Computed values

- alpha-Si3N4 in P31c, -1.5% biaxial strain in the (11-20) plane: GFN1-xTB (tight binding) strain energy per atom 5.574 meV per atom, avg. in-plane stress (+ = tension) -5.271 GPa
- CoFe₄ in Fmmm, orthorhombic, under uniaxial strain of +1.5% in the [100] direction: PBEsol theoretical VBM–CBM gap 0.00 eV
- HfSO5 in Pnma: PBE (remark: doubtful) hole conductivity effective mass (directional harmonic mean) 1.676 m_0
- LuO₇Si₂Y in C2, monoclinic, at 4.5 GPa: PBEsol maximum distance from O to its first-shell neighbors 1.635 angstrom, relative volume change -2.982 %
- HfNbO₈V₂ in C2/m, monoclinic, spin-paired calculation: PBEsol (remark: doubtful: it includes the strain energy of another functional's geometry) energy relative to the ferromagnetically initialized configuration 295.5 meV per V atom
- Br₆CdCs₂Pb in Fm-3m, cubic, (001) in-plane biaxial strain of +2%, no out-of-plane cell relaxation: PBEsol nearest-neighbor distance averaged over all atoms 3.039 angstrom, shortest bond length from Br to its first coordination sphere 2.723 angstrom, maximum distance from Br to its first-shell neighbors 2.987 angstrom
- Nb in Im-3m: ADP (force field) atomic volume 17.7 Å³ per atom; vs experiment: volume 18.56 Å³/atom (diffraction)
- TaNb in Pm-3m, at 4 GPa: vdW-DF-cx theoretical VBM–CBM gap 0.00 eV
- AgO₆SbTi₂ in R3, rhombohedral: HSE06 theoretical VBM–CBM gap 3.46 eV
- AlC₂MgNi₆ in P4/mmm, tetragonal, at 5 GPa: r2SCAN density of states N(E) averaged over approximately EF ± 0.2 eV 0.509 states/eV per atom
- AuCl₄Ga in C2/m, monoclinic, at 2 GPa: HSE06 theoretical VBM–CBM gap 3.35 eV
- Al₂BiO₆Sc in R3, rhombohedral, under uniaxial strain of -1.6% in the [0001] direction: PBE (remark: without LO-TO splitting) maximum zone-center phonon frequency (no LO-TO splitting) 700 cm^-1